How well do first-principles methods describe D022 TaNi3 (I4/mmm)?

Volume
- calculated, DFT (PBE): 12.39 Å³/atom
- calculated, SevenNet-l3i5 (machine-learned potential): 12.35 Å³/atom
- calculated, DFT (r2SCAN): 12.01 Å³/atom
- calculated, TPSS: 12.05 Å³/atom
- calculated, OFR2: 11.93 Å³/atom
- calculated, vdW-DF: 12.86 Å³/atom
- calculated, N12: 11.9 Å³/atom
- calculated, DFT-LDA: 11.55 Å³/atom
- calculated, DFT (PBEsol): 11.9 Å³/atom
- calculated, LAK: 12.61 Å³/atom
- calculated, SevenNet-0 (machine-learned potential): 12.32 Å³/atom
- calculated, EAM (force field): 11.85 Å³/atom
- calculated, the RPA on the volume (on r2SCAN's orbitals): 12.27 Å³/atom
- calculated, hybrid DFT (HSE06): 11.95 Å³/atom
- lab: 12.26 Å³/atom (diffraction)

Lattice constant c
- calculated, DFT (r2SCAN): 7.414 Å
- calculated, DFT (PBEsol): 7.399 Å
- calculated, DFT (PBE): 7.499 Å
- lab: 7.455 Å (D022)

Lattice constant a
- calculated, DFT (r2SCAN): 3.599 Å
- calculated, DFT (PBEsol): 3.588 Å
- calculated, DFT (PBE): 3.636 Å
- lab: 3.627 Å (diffraction)